| crystal | space group | system | method | result | expt. |
|---|---|---|---|---|---|
| (11-20) hexagonal molybdenum mononitride surface | P63/mmc, No. 194 | 5.7-Å-thick slab | GGA-PBE | mean distance to the nearest neighbour 2.081 Å; distance between the film's outermost nuclei 4.116 Å; shortest distance between two atoms 2.069 Å | - |
| monoclinic Cd3 Se1 Te2 | C2, No. 5 | neutral selenium-on-tellurium antisite, periodic cell with 24 atoms | GGA-PBEsol | mean outward shift of the defect site's first shell of neighbours -0.133 Å; largest shift of a host atom 0.141 Å | - |
| K2MgNiF6 | P4/mmm | - | r2SCAN0 | net moment 0.20 μB/atom | - |
| orthorhombic Ga3AlAs4 (gallium aluminum arsenide) | Pmm2, No. 25 | indium substituting for gallium (site 2 of 2), substitution level 1/12 | GGA-PBEsol | substitution energy 0.31 eV | - |
| hexagonal lanthanum trichloride | - | - | HSE | calculated smallest direct gap 5.808 eV | optical gap = 6.53 eV (10 K, luminescence excitation spectrum) |
| trigonal GaAlN2 (gallium aluminum nitride) | P3m1, No. 156 | germanium substituting for aluminum (site 2 of 2), substitution level 1/8 | GGA-PBE | calculated widest gap near the Fermi level 2.332 eV; calculated gap between filled and empty levels 0.000 eV | - |
| tetragonal BaSrMoO4 (barium strontium molybdenum oxide) | I4mm, No. 107 | - | r²SCAN | density of states within about 0.4 eV of the Fermi level 0.348 states/eV per atom | - |
| monoclinic Hf3ZrSe8 (hafnium zirconium selenide) | P2/m, No. 10 | sheet, 1L | rev-vdW-DF2 | calculated band gap 0.52 eV | - |
| trigonal WMoN2 (tungsten molybdenum nitride) | P3m1, No. 156 | (11-20)-oriented surface, 8.7-Å-thick slab | LDA | density of states within about 0.2 eV of the Fermi level 0.559 states/eV per atom | - |
| Sn2BiSb3Te8 | Cm | sheet, 2 layers | HSE06@PBE | ionization energy 4.77 eV | - |
| tetragonal cadmium dichloride | P-4m2, No. 115 | - | HSE06@PBE | calculated smallest direct gap 4.252 eV | CdCl2 (R-3m): band gap = 6.4 eV (single crystal, near-normal-incidence reflectance) |
| CsCl-type IrAl | - | zinc substituting for aluminum, substitution level 1/16 | GGA-PBEsol | density of states within about 0.4 eV of the Fermi level 0.185 states/eV per atom | - |